With r2SCAN+rVV10, we obtain for RbSrBi (space group Pnma, no. 62) a net magnetic moment of 0.00 μB/atom. With DFT (PBE), we obtain for Ru<sub>2</sub>Cu (space group P-3m1, no. 164) a shear modulus of 120 GPa and a Young's modulus of 307 GPa. With r2SCAN meta-GGA, we obtain for Cs<sub>2</sub>PtO<sub>3</sub> (space group Immm, no. 71) a volume of 22.0 Å³/atom. Calculations on CsCr<sub>2</sub>F<sub>6</sub> (space group P-1, no. 2) with r2SCAN+U yield a volume of 16.0 Å³/atom. With r2SCAN+rVV10, we obtain for B6As (space group R-3m) a theoretical band gap of 2.85 eV. As measured, B6As (R-3m) has a band gap of 3.2 eV. With HSE06 hybrid DFT, we obtain for Ni<sub>3</sub>(BO<sub>3</sub>)<sub>2</sub> (trinickel diborate) (space group Pnnm, no. 58) a net magnetic moment of 0.00 μB/atom. With r2SCAN meta-GGA, we obtain for Hf<sub>2</sub>Ir<sub>2</sub>PbBi (space group P-4m2, no. 115) a volume of 22.0 Å³/atom. With r2SCAN meta-GGA, we obtain for Li<sub>2</sub>Cu<sub>3</sub>Al (space group P-3m1, no. 164) (element: H) a mean binding energy of H in the voids of 0.34 eV per atom, a swelling on filling with H of 13.2 %, a H atoms taken up per formula unit of 2 and an energy above rivals once filled with H of 164 meV per atom. With r2SCAN+rVV10, we obtain for Cs<sub>2</sub>OsF<sub>6</sub> (cesium hexafluoroosmate(IV)) (space group P-3m1, no. 164) a formation energy of -2.57 eV/atom. With r2SCAN meta-GGA, we obtain for TlMnFeS<sub>3</sub> (space group C222<sub>1</sub>, no. 20) a density of 4.84 g/cm³ and a cohesive energy of 3.84 eV/atom. Calculations on NiWO<sub>4</sub> (nickel tungsten oxide) (space group P2<sub>1</sub>/c, no. 14) with r2SCAN+U yield a largest atomic moment of 1.69 μB, a magnetisation of 0.00 T and a lead of parallel spins over the best other order of -4.3 meV per magnetic atom. As measured, NiWO4 (P2/c) has an ordered moment of 2.25 μB (single crystal, for Ni, single-crystal neutron diffraction). Calculations on LaAu<sub>2</sub> (space group P6/mmm, no. 191) (treated as non-magnetic) with r2SCAN meta-GGA yield a formation energy of -0.89 eV/atom. Calculations on Ra<sub>2</sub>BaTiS<sub>5</sub> (space group Fmmm, no. 69) with r2SCAN+rVV10 yield a net magnetic moment of 0.00 μB/atom. With DFT (PBE), we obtain for ZrNbMoB<sub>6</sub> (space group R-3m, no. 166) a net magnetic moment of 0.00 μB/atom. Calculations on Mo2C (space group Pnnm) with DFT (PBE) yield a formation energy of -0.14 eV/atom. Measurements on Mo2C (hexagonal, P63/mmc) find a formation enthalpy of -11 kcal/mol, or -0.159 eV/atom. With a fit to the RPA's screening (on r2SCAN's bands), we obtain for K<sub>2</sub>Mg<sub>3</sub>SiP<sub>4</sub> (space group C222, no. 21) an inverse range of the screening of 1.15 Å⁻¹. Calculations on K<sub>4</sub>Ta<sub>3</sub>NbO<sub>12</sub> (space group R-3m, no. 166) with r2SCAN meta-GGA yield a formation energy of -2.84 eV/atom. With DFT (PBE), we obtain for Cr3FeB2 (space group Fdd2) (no spin) a volume of 9.2 Å³/atom. With r2SCAN meta-GGA, we obtain for Gd<sub>4</sub>C<sub>2</sub>NF (space group R3m, no. 160) (remark: the magnetic order is undecided) a net magnetic moment of 3.50 μB/atom. Calculations on LuCo3B2 (space group P6/mmm) with DFT (PBE) yield a formation energy of -0.52 eV/atom. With r2SCAN meta-GGA, we obtain for YCo<sub>2</sub>Ga<sub>3</sub> (space group P6/mmm, no. 191) (treated as non-magnetic) a density of 7.54 g/cm³, a cohesive energy of 4.07 eV/atom and a states at Fermi level of 0.91 per eV per atom. Calculations on Pb7As6O21Cl2 (space group P63/m) with r2SCAN+rVV10 yield a net magnetic moment of 0.00 μB/atom. Calculations on ThO<sub>2</sub> (thorium oxide) (space group P4<sub>2</sub>/mnm, no. 136) with r2SCAN meta-GGA yield a net magnetic moment of 0.00 μB/atom. With r2SCAN meta-GGA, we obtain for KMoF<sub>4</sub> (space group C2/c, no. 15) a density of 3.70 g/cm³, an energy above competing phases of 38 meV/atom and a cohesive energy of 4.44 eV/atom.